Calculated properties

PBE gives wurtzite AlN (space group P63mc) (-2.25% uniaxial strain along [11-20]) a volume of 10.5 Å³ per atom. In experiments on unstrained AlN (P63mc), the volume is 10.43 Å³/atom (diffraction).
PET-OMat-S (machine-learned potential) predicts that Ti$_{2}$Si$_{3}$C$_{5}$ (space group P3m1, No. 156) has a volume of 11.6 Å³ per atom.
Stillinger-Weber (force field) predicts that ordered ZnSe$_{0.5}$S$_{0.5}$ (space group P3m1, No. 156) (P3m1 ordering, 38% unlike pairs) has a volume of 21.4 Å³ per atom.
PBEsol gives RuNiSi$_{4}$ (space group R$\bar{3}$m, No. 166) (at a pressure of 6 GPa) a volume of 13.5 Å³ per atom.